Simulation summary

| Formula | Symmetry | System | Method | Remark | Result | observed |
|---|---|---|---|---|---|---|
| monoclinic Hg2NpO4 | P21/c, No. 14 | - | r2SCAN+rVV10 | - | maximum on-site magnetic moment 0.97 Bohr magnetons; volume magnetization μ0M 0.00 T; E(lowest non-FM order) − E(FM) -10 meV per magnetic atom | - |
| cubic In2Ti2O7 | Fd-3m, No. 227 | - | HSE06 | - | net magnetization 0.00 μ_B/atom | - |
| triclinic Co13Au2 | P-1, No. 2 | - | r²SCAN | - | formation energy E_f of the most favorable swap defect between two different elements -0.11 eV | - |
| triclinic NaTbP2S6 | P-1, No. 2 | - | an optimally tuned hybrid (PBE-based) | 4f levels left out | calculated Eg^dir − Eg (optimally tuned hybrid) 0.02 eV; optimally tuned short-range exact-exchange fraction 30.2 %; spread of the Wannier function used for tuning 2.24 Å² | - |
| monoclinic ZrNb5C5(010) slab | C2/m, No. 12 | - | r²SCAN | - | NH3 adsorption energy ΔE_ads in the molecular state from r2SCAN -0.97 eV | - |
| Zn3Al2Te6 | C2 | - | r²SCAN | - | electronic dielectric permittivity εel (r2SCAN meta-GGA) 7.54 | - |
| tetragonal ordered ZnGe0.5Si0.5As2 | I-4, No. 82 | - | r²SCAN | - | theoretical density 5.01 g/cm³; ΔE vs. competing phases 0 meV/atom; cohesion energy 3.13 eV per atom | - |
| tetragonal NaPt2Zn4(100) slab | P42/mnm, No. 136 | - | RPBE | relaxed again to a volume 9% larger than its try's | hydrogen adsorption energy calculated with the RPBE functional -0.01 eV | - |
| monoclinic Gd4O4(BO3)Cl | P21/c, No. 14 | - | r2SCAN+U ΔSCF, scaled to measurement | - | estimated lowest 4f→5d absorption energy of Ce³⁺ 3.09 eV | - |
| Tl2PdBr4 | P4/mmm | - | r2SCAN+rVV10 | - | calculated energy band gap 0.64 eV | - |
| tetragonal ZnBeGe2N4 | I-4, No. 82 | - | HSE06 | - | calculated energy band gap 3.77 eV | - |
| orthorhombic Y3AlS6 | Cmc21, No. 36 | - | r2SCAN+rVV10 | - | net magnetization 0.00 μ_B/atom | - |
| Y16Mo15O46(SO2) | P1 | - | r2SCAN+U | - | calculated band gap including spin-orbit coupling 1.37 eV | - |
| orthorhombic Cu8SiSe6 | - | - | HSE06 | - | calculated energy band gap 1.33 eV | Cu8SiSe6 (phase matching PDF 00-039-1200, Pmn21): band gap 1.33 eV (film, photoluminescence) |
| Ti2NbPd | P4/mmm | - | r²SCAN | - | average energy of a set of vacancies 2.21 eV | - |
| trigonal Ba3Zn3(TeO6)(PO4)2 | P321, No. 150 | - | r²SCAN | - | shear elastic modulus 37 GPa; E 97 GPa | - |
| triclinic K4Ni3O6 | P1, No. 1 | neutral Ni-site vacancy (VNi) | r2SCAN+U | - | net moment change per monovacancy (ΔM_vac) 0.00 Bohr magnetons | - |
| calcium metagermanate perovskite(110) slab | Pnma, No. 62 | - | r²SCAN | - | surface energy 1.24 J/m² | - |
| monoclinic Po2TeSe6(20-1) slab | C2/m, No. 12 | - | r2SCAN+D4 | - | IP 5.93 eV | - |
| tetragonal MgAu5Ga | P4/mmm, No. 123 | - | r²SCAN | - | theoretical density 14.29 g/cm³; ΔE vs. competing phases 21 meV/atom; cohesion energy 3.38 eV per atom; total DOS at the Fermi energy 0.30 per eV per atom | - |
| monoclinic Ba2AlGe2 | C2/m, No. 12 | - | r²SCAN | - | compression modulus 32 GPa | - |
| cubic Cu3VS4 | P-43m, No. 215 | - | HSE06 | - | calculated energy band gap 2.05 eV | band gap 1.55 eV (powder, optical spectroscopy) |
| cubic La4As3(211) slab | I-43d, No. 220 | - | r²SCAN | - | E_ads(H) from r2SCAN -1.059 eV; ΔE_ads(CO) at the r²SCAN level -2.78 eV; E_ads(H) − E_ads(CO) (r²SCAN) 1.72 eV | - |
| hexagonal SrIn2P2 | P63/mmc, No. 194 | - | HSE06 | - | calculated energy band gap 0.94 eV | - |